First-principles data

| Formula | Space group | System | experimental value | Functional | Mean atomic volume [Å^3/atom] |
|---|---|---|---|---|---|
| Zr5CaC3 | P-3m1 | - | - | r2SCAN meta-GGA | 18.3 |
| TaAu2F3 | C2/c | spin polarization neglected | - | r2SCAN meta-GGA | 16.3 |
| GaMoLa | Pmma | - | - | r2SCAN meta-GGA | 24.0 |
| TaOI2Cl | C2/m | - | - | r2SCAN+rVV10 | 28.9 |
| Bi2Sn3Be7 | P-3m1 | spin polarization neglected | - | r2SCAN+rVV10 | 19.3 |
| CoY4Si2 | P-3 | - | - | r2SCAN meta-GGA | 23.2 |
| α-Bi2O5Se | - | spin polarization neglected | Bi2O5Se (Aem2): volume 15.91 Å³/atom (293 K, diffraction) | r2SCAN+rVV10 | 15.7 |
| RuTiO4 | P2_1/c | - | - | r2SCAN+U | 10.6 |
| Zn3Hg2Te5 | C2 | - | - | r2SCAN meta-GGA | 31.1 |
| NbTi2O5 | Cc | - | - | r2SCAN+U | 11.2 |
| PtNiFe6 | Fm-3m | - | - | r2SCAN meta-GGA | 12.4 |
| Ti2CrGa5 | P4/mmm | - | - | r2SCAN meta-GGA | 15.0 |